Simulation summary

| Compound | Symmetry | Method | Remark | Result | experiment |
|---|---|---|---|---|---|
| α-NaMnO2 | C2/m | DFT (PBE) | not the ground state; doubtful: differences from other cells or methods may come from unequal k-meshes, smearings or other settings | max. atomic spin moment ms 3.156 Bohr magnetons | ordered moment = 2.92 μB (for Mn, neutron powder diffraction) |
| GeSi3 | R3m | SCAN | - | volume 20.7 Å3/atom | - |